| crystal | symmetry | case | functional | result | experiment |
|---|---|---|---|---|---|
| In5B3As5Sb3 | R3m | - | rMS-RPBEl | density of states within about 0.4 eV of the Fermi level 0.187 states/eV per atom | - |
| 1T-TiSe2 | - | +0.75% uniaxial strain along [1-100] | vdW-DF | volume 25 Å³ per atom | unstrained TiSe2 (P-3m1): volume = 21.80 Å³/atom (diffraction) |
| HgPb4S3Se2 | I4/mmm | - | DFT (LDA) | volume 26 Å³ per atom | - |
| monoclinic C20H12N4S4 | C2/c | - | PET-OMat-S+D3(BJ) (machine-learned potential) | lowest optical phonon at the zone centre (negative if imaginary) 31.36 cm⁻¹ | - |
| monoclinic BiAsSe3 | P21/m | - | PET-MAD-S 1.6 (machine-learned potential) | formation energy -0.2 eV per atom | - |
| Hf3MoC3N | Amm2 | - | LAK | density of states within about 0.2 eV of the Fermi level 0.333 states/eV per atom | - |
| monoclinic HfNi3Si4 | Pm | -4.5% biaxial strain in the (010) plane, other dimensions held | DFT-r2SCAN | mean distance to the nearest neighbour 2.272 Å; shortest distance from Ni to its first shell of neighbours 2.195 Å; longest distance from Ni to its first shell of neighbours 2.434 Å | - |
| orthorhombic CaZn | Pnma | - | DFT-PBEsol | bulk modulus 35 GPa | - |
| Ni5Cu | P-6m2 | - | optB88-vdW | magnetic moment 0.4 μB per atom | - |
| Ni3CuAl2 | P3m1 | - | mBEEF | formation energy -0.2 eV per atom | - |
| monoclinic ScVTa2O8 | P2 | +3% biaxial strain in the (001) plane, other dimensions held | DFT-r2SCAN | mean distance to the nearest neighbour 1.977 Å; shortest distance from O to its first shell of neighbours 1.914 Å; longest distance from O to its first shell of neighbours 2.206 Å | - |
| RbCaH3 | Pm-3m | +2.4% biaxial strain in the (001) plane | DFT-PBEsol | theoretical smallest direct gap 3.055 eV | - |